{"formula": "trigonal Ta2CuS4", "sg": "P3m1", "xc": "r2SCAN+rVV10", "average volume per atom [Å3/atom]": 17.6}
{"formula": "orthorhombic CuBa2F6", "sg": "Cmce", "xc": "PBEsol", "average volume per atom [Å3/atom]": 14.9, "expt.": "volume = 15.09 Å³/atom (diffraction)"}
{"formula": "MnCoGe", "sg": "P-62m", "xc": "r2SCAN", "volumetric mass density [g/cm³]": 7.86, "energy above the lowest-energy combination of other phases [meV/atom]": -5, "atomisation energy per atom [eV atom⁻¹]": 4.18, "DOS(E_F) [per eV per atom]": 0.27}
{"formula": "rhombohedral Ta2CN", "sg": "R-3m", "case": "compare: mixture", "xc": "PBEsol against the same mixture", "energy above the competing phase assemblage at the GGA-PBEsol level [meV/atom]": 100}
{"formula": "tetragonal Ni4CeCsAs4", "sg": "P4/mmm", "xc": "r2SCAN", "formation energy per atom [eV atom⁻¹]": -0.64}
{"formula": "hexagonal Ir3YB2", "sg": "P6/mmm", "xc": "r2SCAN", "volumetric mass density [g/cm³]": 14.23, "atomisation energy per atom [eV atom⁻¹]": 7.07, "DOS(E_F) [per eV per atom]": 0.28}
{"formula": "cubic InZrRh2", "sg": "Fm-3m", "xc": "r2SCAN", "formation energy per atom [eV atom⁻¹]": -0.82}
{"formula": "LiFeO2", "sg": "I-42d", "xc": "r2SCAN", "average volume per atom [Å3/atom]": 10.8}
{"formula": "PbLuCuS3", "sg": "Cmcm", "case": "gap: HSE06, wavelength: 589, thickness: 500", "xc": "r2SCAN+rVV10 with independent particles and HSE06's gap, where absorption reaches 1 per μm", "remark": "by direct transitions alone, 0.41 eV above the indirect gap", "absorption onset (α = 1 μm⁻¹) [eV]": 2.72}
{"formula": "tetragonal Ti2SrGe2", "sg": "I4/mmm", "xc": "r2SCAN", "maximum local moment m_max [Bohr magnetons]": 0.70, "μ_0M [T]": 0.00, "modulus of the electron spin polarization P(E_F) [%]": 0.0, "energy of the lowest non-ferromagnetic order relative to the ferromagnetic state [meV per magnetic atom]": -5}
{"formula": "monoclinic Mn2NaHO2", "sg": "Cc", "xc": "HSE06", "calculated direct band gap [eV]": 3.41}
{"formula": "rhombohedral PtAg2Br6", "sg": "R-3", "xc": "HSE06", "calculated direct band gap [eV]": 2.09}
{"formula": "MgCu2-type lanthanum dialuminide", "xc": "r2SCAN", "K_0 [GPa]": 70, "shear modulus G [GPa]": 48, "modulus of elasticity in tension [GPa]": 118, "expt.": "bulk modulus = 69 GPa"}
{"formula": "monoclinic Li2Mn2P3O12", "sg": "P2_1/c", "xc": "r2SCAN+U", "average volume per atom [Å3/atom]": 11.0}
{"formula": "monoclinic holmium(III) oxide", "xc": "PBE", "average volume per atom [Å3/atom]": 13.8, "expt.": "Ho2O3 (Ia-3): volume = 14.91 Å³/atom (diffraction)"}
{"formula": "pyrite-type silicon diphosphide", "xc": "r2SCAN", "bulk modulus B [GPa]": 120, "expt.": "SiP2 (phase not stated): bulk modulus = 128.4 GPa (298 K)"}
{"formula": "orthorhombic OsTl3O5", "sg": "Pmma", "case": "transition: Néel", "xc": "r2SCAN fit to orders, mean field", "Néel temperature in the mean-field approximation from a fit to the energies of magnetic configurations [K]": 83}
{"formula": "CoZnH3", "sg": "Pm-3m", "xc": "r2SCAN", "magnetization M [μB/atom]": 0.00}
{"formula": "rhombohedral NbSc2LiC2", "sg": "R-3m", "xc": "r2SCAN", "average volume per atom [Å3/atom]": 16.1}
{"formula": "hexagonal Li15Sb2As3", "sg": "P6_3/mmc", "xc": "r2SCANh", "formation energy per atom [eV atom⁻¹]": -0.80}
{"formula": "Mn7O12", "sg": "C2/m", "xc": "r2SCAN+U", "volumetric mass density [g/cm³]": 4.51, "energy above the lowest-energy combination of other phases [meV/atom]": 30}
{"formula": "CuCrO3", "sg": "Im-3", "xc": "the learned potential PET-OMATPES, at its own relaxed structure and not DFT's", "volume V after geometry optimisation with a machine-learned force field [Å3/atom]": 9.26, "formation energy ΔE_f with structures relaxed and evaluated by a machine-learned interatomic potential [eV atom⁻¹]": -1.553, "formation energy with respect to competing phases, with relaxations and energies from the same ML interatomic potential [meV/atom]": 86}
{"formula": "monoclinic MgNa4Ge2Se6", "sg": "C2", "xc": "r2SCAN", "magnetization M [μB/atom]": 0.00}
{"formula": "zinc-blende cadmium telluride", "xc": "HSEsol", "calculated band gap [eV]": 1.49, "expt.": "band gap = 1.56 eV (zincblende, 300 K)"}
{"formula": "tetragonal CaMgSi (calcium magnesium silicide)", "sg": "P4/nmm", "xc": "PBE", "magnetization M [μB/atom]": 0.00}
{"formula": "tetragonal VTa2O6", "sg": "P4_2/mnm", "xc": "r2SCAN+U", "average volume per atom [Å3/atom]": 11.6, "expt.": "volume = 11.05 Å³/atom (diffraction)"}
{"formula": "orthorhombic Zn5Rh2Ru", "sg": "Pnma", "xc": "r2SCAN+rVV10", "bulk modulus B [GPa]": 177}
{"formula": "tetragonal Pb2BaBrF5", "sg": "P4/nmm", "xc": "r2SCAN", "formation energy per atom [eV atom⁻¹]": -2.90}
{"formula": "cubic CuBaF2", "sg": "Fm-3m", "xc": "PBE", "maximum local moment m_max [Bohr magnetons]": 0.32, "μ_0M [T]": 0.00, "modulus of the electron spin polarization P(E_F) [%]": 0.0, "energy of the lowest non-ferromagnetic order relative to the ferromagnetic state [meV per magnetic atom]": -14}
{"formula": "LiLuMo2O8", "sg": "I-4", "xc": "r2SCANh", "formation energy per atom [eV atom⁻¹]": -2.56}
{"formula": "monoclinic MnF3 (manganese trifluoride)", "sg": "C2/c", "xc": "r2SCAN+U+rVV10", "maximum local moment m_max [Bohr magnetons]": 3.30, "μ_0M [T]": 0.97, "energy of the lowest non-ferromagnetic order relative to the ferromagnetic state [meV per magnetic atom]": 7, "expt.": "ordered moment = 4 μB (monoclinic, for Mn, 4.2 K)"}
{"formula": "monoclinic OsNd2NaO6", "sg": "P2_1/c", "xc": "HSE06", "remark": "4f levels left out", "calculated direct band gap [eV]": 2.77}